- InN, biaxially strained by +1.2% in the (0001) plane: DFT-PBE cell volume per atom 16.3 A^3/atom; vs lab value: unstrained InN (P63mc): volume 15.39 Å³/atom (diffraction)
- rutile HfO<sub>2</sub> (space group P4<sub>2</sub>/mnm): DFT-PBEsol cell volume per atom 12.5 A^3/atom; vs lab value: HfO2 (P21/c): volume 11.53 Å³/atom (diffraction)
- GaAlSb2 (space group Cm), +1.6% uniaxial strain along [001]: DFT (LDA) cell volume per atom 28.5 A^3/atom
- Pb<sub>4</sub>S<sub>2</sub>SeTe (space group Cmmm): PET-OMat-S (machine-learned potential) cell volume per atom 30.0 A^3/atom
- Ca2LaCP (space group P4mm): DFT-r2SCAN cell volume per atom 25.6 A^3/atom
- wurtzite GaP (space group P63mc): DFT-PBEsol cell volume per atom 20.6 A^3/atom; vs lab value: GaP (F-43m): volume 20.24 Å³/atom (diffraction)
- SnGeHf<sub>2</sub>O<sub>8</sub> (space group Cmm2), P = 8 GPa: PET-OMat-S (machine-learned potential) cell volume per atom 11.5 A^3/atom
- Ga4N3P (space group P3m1), -1.5% biaxial strain in the (10-10) plane: GFN1-xTB (tight binding) cell volume per atom 15.3 A^3/atom
- NaAgFBr (space group R3m): WC cell volume per atom 19.1 A^3/atom
- MnS (space group R-3m), biaxially strained by -1.6% in the (0001) plane: SevenNet-0 (machine-learned potential) cell volume per atom 16.5 A^3/atom; vs lab value: unstrained MnS (F-43m): volume 21.95 Å³/atom (diffraction)
- Ga3AlB2N6 (space group Cm): DFT-r2SCAN cell volume per atom 9.3 A^3/atom
- CuGaSTe (space group R3m), uniaxial [0001] strain of +2%: PET-MAD-S 1.6 (machine-learned potential) cell volume per atom 23.2 A^3/atom
- BaPd2Sb2 (space group P4/mmm): CHGNet 0.3.0 (machine-learned potential) cell volume per atom 26.4 A^3/atom
- WMo<sub>2</sub>VS<sub>8</sub> (space group Pmm2), biaxially strained by -2.25% in the (100) plane: PBE+D3(BJ) cell volume per atom 16.4 A^3/atom
- KCa<sub>4</sub>AsO<sub>3</sub> (space group P-6m2), biaxially strained by -2% in the (10-10) plane: DFT-PBE cell volume per atom 23.9 A^3/atom
- PrLiOS (space group P4/nmm): CHGNet 0.3.0 (machine-learned potential) cell volume per atom 17.3 A^3/atom